Computed values

TaW2 [Fmmm, #69], (001) facet, 20.2 Å thick film by r2SCAN (remark: doubtful: it includes the strain energy of another functional's geometry) -> surface energy σ 3.5 J m-2
AlVSe2Te2 [Pm] by vdW-DF-C09 -> density of states N(E) averaged over approximately E_F ± 0.2 eV 0.515 states/eV per atom, spin polarization near the Fermi level 35.47 %, largest on-site spin moment 1.223 Bohr magnetons
niobium monosulfide (NbS) [P-6m2, #187], (11-20) facet, 4.9 Å thick film by r2SCAN -> E_vac − E_F 3.9 eV
TiTa2Si6 [C222] by PBE -> density of states N(E) averaged over approximately E_F ± 0.2 eV 0.243 states/eV per atom, isotropic shear modulus μ (Hill approximation) 137.2 GPa, Hill-averaged Young's modulus 325.1 GPa, Poisson's ratio (Hill) 0.184, v_L (polycrystal) 6.942 km/s, isotropic aggregate V_S 4.318 km/s
TaMoC2 [P-6m2, #187] by r2SCAN -> a 2.976 Å, c lattice constant 5.700 Å, ρ_calc 11.43 g/cm³, average nearest-neighbor distance ⟨d_NN⟩ 2.215 Å, minimum distance between any two atoms 2.197 Å
BaAg2SnSe4 [I222, #23], (001) facet, 8.6 Å thick film by PBEsol (remark: doubtful: it includes the strain energy of another functional's geometry) -> surface energy σ 0.3 J m-2
Pt2CuAl6 [P-3m1, #164], (10-10) facet, 14.3 Å thick film by PBEsol -> E_vac − E_F 4.4 eV
Zr2TiS3Se3 [P3m1, #156] by LDA -> theoretical energy gap between occupied and unoccupied states 0.000 eV
Na3As-type sodium antimonide by PBEsol -> cell volume per atom 29 Å^3/atom [measured: volume = 29.48 Å³/atom (diffraction)]
CdSnO3 [C2/m], (001) surface, 21.6 Å film by PBEsol -> valence band maximum below the vacuum level 7.3 eV
orthorhombic zinc silicon nitride [Pna21, #33], (100) facet, 13.1 Å thick film by PBEsol -> E_vac − E_CBM 3.5 eV
In2GaAs3 [I-4m2, #119], (100) facet, 4.2 Å thick film by LDA -> E_vac − E_CBM 4.2 eV
MgAgAs-type ScAuSn, Sb dopant on a Sn site, 1/8 substitution by r2SCAN (remark: doubtful: it includes the strain energy of another functional's geometry) -> energy of substitution 0.4 eV
ordered Ga0.5Al0.5N [C222, #21], Zn dopant on an Al site, -1.5% biaxial strain in the (110) plane (cubic {100}), 1 in 8 substituted by PBE+D3(BJ) -> theoretical widest gap in the density of states around E_F 2.689 eV, theoretical energy gap between occupied and unoccupied states 0.000 eV
ordered LiTa0.5Nb0.5O3 [R3, #146], neutral Ta-on-Nb antisite, supercell size: 40 atoms, reference: pure elements by PBE -> E_f -0.6 eV
orthorhombic lanthanum dititanate [Cmc21, #36], N dopant on an O site (site 2 of 7), 7.14% N substitution by PBEsol -> total spin moment per cell 1 Bohr magnetons, largest on-site spin moment 0.524 Bohr magnetons
TiN [I4/mmm], under +0.75% of biaxial strain in the (001) plane by PBEsol -> a 2.997 Å, c lattice constant 4.191 Å
ordered Mg0.25Cd0.75S0.5Te0.5 [R3m, #160], (11-20) facet, 6.5 Å thick film by PBE (remark: doubtful: it includes the strain energy of another functional's geometry) -> surface energy σ 0.3 J m-2
willemite-II silicon nitride [I-43d, #220], neutral Si-site vacancy, supercell of 28 atoms by PBEsol -> mean radial shift ⟨Δr⟩ of the defect's first neighbours (negative if inward) 0.122 Å, max. displacement of host atoms 0.158 Å
In3GaP4 [Amm2], Se substituting for P (next to 2 Ga and 2 In), 25% Se by SCAN -> theoretical widest gap in the density of states around E_F 0.286 eV, theoretical energy gap between occupied and unoccupied states 0.000 eV [measured: In0.75Ga0.25P (P63mc): band gap = 1.6 eV (nanostructure, 10 K, photoluminescence assigned to band-to-band emission)]
RuAl2 [I4/mmm, #139], (110) facet, 13.4 Å thick film by MACE-MPA-0 (machine-learned potential) -> surface energy σ 1.4 J m-2
rock-salt scandium mononitride [Fm-3m, #225] by RPBE -> density of states N(E) averaged over approximately E_F ± 0.2 eV 0.022 states/eV per atom
PdNiGe2 [Pmn21] by PBE -> density of states N(E) averaged over approximately E_F ± 0.2 eV 0.271 states/eV per atom
NbGaC2 [P-3m1, #164], (11-20) facet, 7.0 Å thick film by PBEsol -> E_vac − E_F 4.3 eV
ordered Ta1.5Nb0.5O5 [Amm2, #38], neutral Ta-site vacancy (site 1 of 3), supercell of 28 atoms by PBE (remark: doubtful) -> largest on-site spin moment 0.592 Bohr magnetons
SbAs [R3m], (11-20) surface, 10.1 Å film by LDA -> valence band maximum below the vacuum level 4.7 eV
lithium gallium sulfide (LiGaS2), (11-20)-oriented slab, roughly 8 angstroms thick, using the ordered phase's crystallographic axes by PBE0@PBE -> theoretical electronic band gap 4.0 eV
Ir2Ni, (0001)-oriented slab, parent-cubic {111} orientation, thickness of about 13 Å, with replacement of the outermost iridium by ruthenium by RPBE (remark: doubtful) -> E_vac − E_F 5.1 eV
Zr4AlPb [P-6m2, #187] by PBEsol -> cell volume per atom 21 Å^3/atom
HgCd2S2Se [P3m1, #156], Cu dopant on a Cd site (next to 1 S and 3 Se), 1/8 substitution by PBEsol -> energy of substitution 1.2 eV
InGa2P2As [Cm], (010) surface, 8.0 Å film by HSE06@PBE -> theoretical minimum direct band gap 2.023 eV
BiRuO3 [R3c, #161] by PBE (remark: doubtful: it includes the strain energy of another functional's geometry) -> ΔE_f -0.9 eV/atom